DFT results

PBE predicts that N incorporated on the O sublattice (N_O) (4-fold site) in orthorhombic barium metaplumbate (8.33% N substitution) (remark: doubtful: the moment doesn't fit the electron count, so bands are partly filled on this k-mesh) has a net spin moment of the cell of 1.178 μB and a largest spin moment on one atom of 0.681 μB.

PBE predicts that the (11-20) surface of Ga2AlPSb2 [P3m1] (4.2 Å film) has an electron affinity of 3.53 eV.

PET-OMat-S (machine-learned potential) predicts that LaPt5 intermetallic [P6/mmm, #191] has a volume of 19.0 Å³/atom. Experimentally, it has a volume of 18.42 Å³/atom (diffraction).

PBE predicts that the (110) surface of vanadium tantalum carbide (VTaC2) [P4/mmm, #123] (6.5 Å thick film) has a surface energy of 1.42 J/m2.

r2SCAN gives the (11-20) surface of strontium silver arsenide (SrAgAs) [P6_3/mmc, #194] (8.9 Å thick film) (remark: doubtful: it includes the strain energy of another functional's geometry) a surface energy of 0.91 J/m2.

PW91 gives the (110) surface of copper diphosphide (CuP2) [P2_1/c, #14] (10.6 Å thick film) a work function of 4.69 eV.

PBEsol predicts that the (11-20) surface of wurtzite aluminum arsenide (4.0 Å thick film) has a surface energy of 0.65 J/m2.

PBEsol gives the (010) surface of InAl2GaAs3Sb [Cm, #8] (6.2 Å thick film) an electron affinity of 4.87 eV.